Q: What does RS-DDH give for trigonal KCdSbCl6 in P312, #149?
A: The calculated E_gap is 5.46 eV.

Task: estimate the DFT-r2SCAN result for trigonal GaAl2P2As in P3m1, #156 (+2.25% biaxial strain in the (0001) plane, other dimensions held).
Answer: calculated E_gap 1.70 eV

Q: What does DFT-HSE06 give for tetragonal BaCu2Se2 in I4/mmm, #139?
A: The calculated E_gap is 1.26 eV.
In experiments on BaCu2Se2 (Pnma), the band gap is 1.8 eV (powder, 295 K, diffuse reflectance).

Q: What does DFT-r2SCAN give for cubic Cs2SrCaH6 in Fm-3m, #225?
A: The calculated E_gap is 3.44 eV.

Task: estimate the evGW0@r2SCAN result for rhombohedral SrSe in R3m, #160.
Answer: calculated E_gap 3.82 eV
When SrSe (NaCl type, Fm-3m) is measured, the band gap is 3.81 eV (single crystal, 2 K, indirect, X conduction band to Γ valence band).

Q: What does DFT-HSE06 give for cubic Hf8CN in Fm-3m, #225?
A: The calculated E_gap is 0.00 eV.

Q: What does HLE16 give for monoclinic Cu2GeS3?
A: The calculated E_gap is 0.71 eV.
Measurements on Cu2GeS3 (Cc) find a band gap of 1.59 eV (exciton photoluminescence).

Task: estimate the B3PW91 result for monoclinic ScWN3 in P2_1/m, #11 (on the lattice of YWN3).
Answer: calculated E_gap 2.68 eV

Task: estimate the WC result for ZnGeN2 in R-3m (on the lattice of ZnSiN2).
Answer: calculated E_gap 1.30 eV
Experimentally, unstrained ZnGeN2 (orthorhombic, Pna21) has a band gap of 3.3 eV (direct).

Q: What does HISS give for tetragonal TaZr2Mo5 in I4/mmm, #139?
A: The calculated E_gap is 0.00 eV.

Q: What does r2SCAN-L give for Al3PAsSb in Cm (+6.75% shear strain between [010] and [001])?
A: The calculated E_gap is 0.73 eV.

Task: estimate the r2SCAN+D3(BJ)-ATM result for YSeO3F in P21/m (+1.5% uniaxial strain along [100], other dimensions held).
Answer: calculated E_gap 4.42 eV

Task: estimate the GAM result for SnPb2CGe2 in I-4m2.
Answer: calculated E_gap 0.00 eV

Task: estimate the DFT-HSE06 result for monoclinic Lu2InSn3O6 in C2/m, #12.
Answer: calculated E_gap 0.00 eV

Q: What does DFT-PBEsol give for tetragonal YZr2NbO8 in I-4, #82?
A: The calculated E_gap is 3.37 eV.

Task: estimate the DFT-HSE06 result for orthorhombic RbKH2I4 in I222, #23.
Answer: calculated E_gap 4.69 eV

Task: estimate the optB86b-vdW result for orthorhombic Ir5Al3 in Cmmm, #65.
Answer: calculated E_gap 0.00 eV

Q: What does PBEsol+DMFT give for tetragonal TaTi4C5 in I4/m, #87?
A: The calculated E_gap is 0.00 eV.

Task: estimate the DFT-r2SCAN result for monoclinic AgTaO3 in C2/m, #12 (+1.6% biaxial strain in the (010) plane).
Answer: calculated E_gap 2.13 eV

Task: estimate the DFT-HSE06 result for rhombohedral MgCdZn3Se5 in R3m, #160.
Answer: calculated E_gap 2.03 eV

Q: What does DFT-HSE06 give for rhombohedral BeCd3S2Se2 in R3m, #160?
A: The calculated E_gap is 1.84 eV.

Task: estimate the revPBE0 result for monoclinic MgY2F8 in C2/m, #12 (+3% uniaxial strain along [010]).
Answer: calculated E_gap 10.44 eV

Task: estimate the DFT-r2SCAN result for Sr2Fe2OSe2F2 in I4/mmm (at 4 GPa).
Answer: calculated E_gap 0.00 eV

Task: estimate the DFT-PBEsol result for rocksalt MgO (+2.25% uniaxial strain along [111]).
Answer: calculated E_gap 4.40 eV
When unstrained MgO (rocksalt, Fm-3m) is measured, the band gap is 7.5 eV (direct).

Q: What does DFT-HSE06 give for tetragonal HfPd2Al in I4/mmm, #139?
A: The calculated E_gap is 0.00 eV.
In the lab, HfPd2Al (L2_1, Fm-3m) shows a band gap of 0 eV (a metal, no gap).

Q: What does ωB97X give for trigonal InGa2N3 in P3m1, #156 (-1.2% biaxial strain in the (0001) plane)?
A: The calculated E_gap is 6.31 eV.

Task: estimate the DSH result for trigonal GaAl2N3 in P-3m1, #164 (at 6 GPa).
Answer: calculated E_gap 5.08 eV
When GaAl2N3 (alloy, P63mc) is measured, the band gap is 4.87 eV (film, optical transmittance and reflectance).

Task: estimate the SG4 result for tetragonal Mg4NbS5 in I4/m, #87.
Answer: calculated E_gap 0.00 eV

Task: estimate the DFT-HSE06 result for monoclinic Sb2Ti4O11 in C2/m, #12.
Answer: calculated E_gap 3.15 eV

Task: estimate the rVV10 result for monoclinic AsP5 in Cm, #8.
Answer: calculated E_gap 0.28 eV

Q: What does GLLB-SC give for trigonal Sr2CdO3 in P-3m1, #164?
A: The calculated E_gap is 4.34 eV.

Q: What does HISS give for trigonal Ca2Au3 in P-3m1, #164?
A: The calculated E_gap is 0.00 eV.